Computed values

Formula; Symmetry; Case; expt.; Method; Remark; Result
NbMoTe4; P-6m2; uniaxial [11-20] strain of -1.5%; -; rVV10; -; "lattice parameter a 3.686 angstrom; lattice constant c 13.93 angstrom; crystal density 7.151 g/cm^3; mean distance to the closest neighbouring atom 2.797 angstrom; min. Nb–1NN distance 2.823 angstrom; maximum distance from Nb to its first-shell neighbors 2.833 angstrom"
TiNb3Ru8Al4; R-3m; +2.4% biaxial strain in the (0001) plane; -; MS2; -; calculated bandgap 0.00 eV
Mg3Al4; C2/m; (001) in-plane biaxial strain of -1%; -; rev-vdW-DF2; -; N(EF) 0.389 states/eV per atom
face-centered cubic Mg; -; -; Mg (P63/mmc): bulk modulus 35.4 GPa (300 K); r²SCAN; -; bulk elastic modulus 39 GPa
zircon-type ScPO4; -; +1% (001) biaxial strain, out-of-plane dimension fixed; -; PBEsol; -; "lowest q = 0 optical phonon frequency ν_opt (minus sign if imaginary) 129.4 1/cm; orientationally averaged electronic relative permittivity εr,∞ 3.827; long-wavelength refractive index n∞ averaged over polarisation directions 1.956; Δn (ne − no) 0.152"
ordered Sn0.5Ge1.5SiN4; Pm; uniaxial [010] strain of -0.8%; -; PBEsol; -; "maximum distance from N to its first-shell neighbors 2.007 angstrom; mean transverse normal strain 0.160 %"
SnWSe4; P2/m; -; -; PBEsol; -; D(E) averaged from about 0.2 eV below to about 0.2 eV above EF 0.389 states/eV per atom
Pb2ZrHfO6; P4/mmm; at 9 GPa; -; PBE; -; volume 13.8 Å³/atom
MnZnO2; P3m1; -; -; MACE-MPA-0 (machine-learned potential); not the ground state; "shear modulus (VRH average) 28.13 GPa; E_Hill 77.70 GPa; c11 153.5 GPa; c12 94.40 GPa; c13 84.52 GPa; c33 149.1 GPa"
In2CS; P3m1; -1% biaxial strain in the (0001) plane; -; PBEsol; -; "strain energy 2.522 meV atom⁻¹; average in-plane normal stress (+ tensile, − compressive) -1.890 GPa"
wurtzite LiBr; P63mc; -; LiBr (Fm-3m): highest zone-centre phonon 170 cm⁻¹ (film, far-infrared transmission); PBE+D3; without LO-TO splitting; highest Γ-point phonon frequency 358 1/cm
CuSO4; Pmn21; -; CuSO4 (orthorhombic, Pnma): formation enthalpy -771.4 kJ/mol, or -1.333 eV/atom; SevenNet-l3i5 (machine-learned potential); -; ΔEf -0.99 eV atom⁻¹